DFT results

In3 Sb1 Te3 [#8] was studied in r2SCAN+rVV10, where its bulk modulus K equals 27 GPa. Within r²SCAN, MgHfAl4 [F-43m] is found to have a bulk modulus K of 98 GPa. YCoGa3Ge [Cmcm] was studied in r²SCAN, where its bulk modulus K equals 102 GPa. perovskite calcium tin oxide was studied in r²SCAN, where its bulk modulus K equals 166 GPa. As measured, it has a bulk modulus of 163 GPa (high-pressure diffraction). Th$_{3}$IrSe$_{2}$ (thorium iridium selenide) [#71] was studied in r²SCAN, where its bulk modulus K equals 84 GPa. magnesium perchlorate [#14] was studied in r2SCAN+rVV10, where its bulk modulus K equals 38 GPa. Within r²SCAN, S2 Te4 Zr3 [#156] is found to have a bulk modulus K of 21 GPa. Pd2TiIn [Fm-3m] was studied in r²SCAN, where its bulk modulus K equals 158 GPa. Cu2HgSiSeS3 [Cm] was studied in r2SCAN+rVV10, where its bulk modulus K equals 80 GPa. LiY$_{3}$Te$_{4}$ (lithium yttrium telluride) [#139] was studied in PBEsol, where its bulk modulus K equals 58 GPa. Within r2SCAN+U, CuNi$_{3}$O$_{4}$ (copper nickel oxide) [#65] is found to have a bulk modulus K of 198 GPa. Y$_{2}$IrO$_{6}$ (yttrium iridium oxide) [#14] was studied in r²SCAN, where its bulk modulus K equals 68 GPa. Within r2SCAN+U, TaWO$_{5}$ (tantalum tungsten oxide) [#15] is found to have a bulk modulus K of 226 GPa. β-MgMoO4 [C2/m] was studied in r²SCAN, where its bulk modulus K equals 94 GPa. Within r2SCAN+rVV10, stillwellite-(Ce) (CeSiBO$_{5}$) is found to have a bulk modulus K of 158 GPa. MnNi$_{15}$Zn$_{4}$ intermetallic [#123] was studied in r²SCAN, where its bulk modulus K equals 191 GPa.